First-principles data

Mn2CuGaN (P4/mmm) was studied in DFT-PBEsol (remark: not the ground state), where its magnetization M equals 0.7 μB per atom. Experimentally, CoPd (alloy, Fm-3m) at ambient pressure has a saturation moment per atom of 1.165 μB (magnetic induction). Within DFT (LDA), CoPd (R3̄m) (under 9 GPa) is found to have a magnetization M of 1.1 μB per atom. Within LDA (VWN), Fe₂IrZn (Cmmm) (parallel spins) is found to have a magnetization M of 1.2 μB per atom. CsTiI₃ (P6₃/mmc) (-1% equibiaxial strain in (101̄0)) was studied in hybrid DFT (HSE06), where its magnetization M equals 0.4 μB per atom. Within DFT-PBEsol, Fe₂TlTe₃ (Cmcm) is found to have a magnetization M of 0.6 μB per atom. V₂CrRh₅ (Amm2) (Amm2 atomic arrangement with 100% mixed pairs) was studied in DFT-PBEsol (remark: not the ground state), where its magnetization M equals 0.2 μB per atom. Ag₂CoNiAl₄ (P4mm) was studied in DFT (r2SCAN), where its magnetization M equals 0.1 μB per atom. Within BEEF-vdW, CrAu₅ (C2/m) (ε = +2% along [001], all other strain components zero) is found to have a magnetization M of 0.0 μB per atom. Within TM, IrNiPd₄ (Amm2) (+1.5% equibiaxial strain in (001)) is found to have a magnetization M of 0.4 μB per atom. Co₂NiCu₃Sn₂ (Pm) (-1% [001] uniaxial strain) was studied in DFT (r2SCAN), where its magnetization M equals 0.4 μB per atom. Within DFT-PBEsol, Fe₂Pd₅ (C2/c) (ε = -2.4% along [010], all other strain components zero) is found to have a magnetization M of 1.1 μB per atom. Sr₂CuN₂O₈ (C2/m) was studied in PBEsol0, where its magnetization M equals 0.1 μB per atom. Within DFT-PBEsol, FeCoNi₃ (R3m) (under 8 GPa) is found to have a magnetization M of 1.2 μB per atom. Fe₇Co₃PdNi₃ (P4mm) (under +3.6% shear between [001] and [100]) was studied in DFT (r2SCAN), where its magnetization M equals 2.0 μB per atom. spinel Ni₂GeO₄ was studied in PBEsol+U, where its magnetization M equals 0.6 μB per atom. In the lab, unstrained Fe2CoGe (F-43m) shows a saturation moment per atom of 1.35 μB (polycrystal, 5 K, SQUID magnetometry at 5 T). Within MS-B86bl, inverse Heusler Fe₂CoGe (-1% equibiaxial strain in (110)) is found to have a magnetization M of 1.3 μB per atom. Within DFT (r2SCAN), RuCo₃Ni₃ (R3m) (+0.75% equibiaxial strain in (0001)) is found to have a magnetization M of 1.2 μB per atom. MnFe₃Ni₁₂ (P4/mmm) was studied in DFT (r2SCAN), where its magnetization M equals 1.3 μB per atom. Within AM05, Ti₅Mo₄Co (P4/mmm) is found to have a magnetization M of 0.0 μB per atom. Within EV93, Y2Mn3FeSi4 (P-4m2) is found to have a magnetization M of 0.6 μB per atom. Ca₂IrBiO₆ (P1̄) (lattice parameters set to Sr₂IrBiO₆ values) was studied in DFT-PBEsol, where its magnetization M equals 0.1 μB per atom. Rh₃Cu₂Ag₂ (Cmcm) was studied in r2SCAN+D3(BJ)-ATM, where its magnetization M equals 0.1 μB per atom. UPd₂Ge₂ (I4/mmm) was studied in DFT-PBEsol, where its magnetization M equals 0.0 μB per atom. HfCo₄Ge₃ (I4/mmm) was studied in AM05, where its magnetization M equals 0.2 μB per atom.